First-principles data

Ag5Ge2 (space group R-3m, No. 166), under biaxial strain of +1% in the (10-10) plane, other dimensions fixed; DFT (PBEsol); electronic DOS in a window of about ±0.2 eV centered on the Fermi energy: 0.317 states/eV per atom; energy relative to the unstrained structure: 1.926 meV per atom; average in-plane stress (σ_xx + σ_yy)/2 (tensile > 0): 1.842 GPa
cubic lithium antimonide; DFT (PBE); mean atomic volume: 17.6 Å³ per atom; vs measured: volume 17.75 Å³/atom (diffraction)
NiRu (space group R-3m, No. 166), +3.6% isotropic strain within the (0001) plane; DFT (PBE); mean atomic volume: 13.3 Å³ per atom
scandium aluminate (space group P4/mbm, No. 127); rigid-ion Morse (force field); G_VRH: 114.6 GPa; Young's modulus (Voigt–Reuss–Hill average): 286.1 GPa; energy per atom referenced to the R-3c structure: 93.11 meV per atom; Hill-averaged Poisson ratio: 0.248; longitudinal wave velocity of the polycrystalline aggregate: 9.200 km s⁻¹; transverse elastic wave velocity in the polycrystal: 5.326 km s⁻¹; vs measured: ScAlO3 (Pnma): longitudinal speed of sound 9.25 km/s (polycrystal, bulk density 4.15 g/cm3), transverse speed of sound 4.86 km/s (polycrystal, bulk density 4.15 g/cm3); ScAlO3 (perovskite, Pnma): shear modulus 140 GPa (isotropic aggregate)
In2CuSn3 (space group P63/mmc), on the lattice of Au2CuSn3; PBE+SOC; calculated E_g: 0.00 eV
cubic BTO, under uniaxial strain of +1% in the [110] direction; DFT (PBEsol); electron band mass: 0.58 m0; vs measured: BaTiO3 (P4mm): electron mass 6.5 m_e (n-type)
AuGaSeTe (space group P4/mmm, No. 123); PBE+D4; electronic DOS in a window of about ±0.2 eV centered on the Fermi energy: 0.368 states/eV per atom; mean Fermi velocity ⟨v_F⟩: 10.50 10⁵ m/s
SnCuO2 (space group P4mm), at 3 GPa; DFT (LDA); mean atomic volume: 13.5 Å³ per atom
SnCO4 (space group R-3m, No. 166); HSE06@PBE; calculated E_g^dir: 3.696 eV
Li2CuAs (space group Fm-3m); DFT (LDA) (remark: doubtful: the cell is unstable against strain in DFT); elastic tensor component C11: 45.85 GPa; elastic tensor component C12: 76.37 GPa; elastic tensor component C44: 74.65 GPa
ordered PbHf0.5Zr0.5O3 (space group P4mm, No. 99); mBJ; electron band mass: 0.37 m0
ordered Si0.5Ge0.25Sn0.25 (space group P3m1, No. 156); DFT (PBE); electronic DOS in a window of about ±0.2 eV centered on the Fermi energy: 0.050 states/eV per atom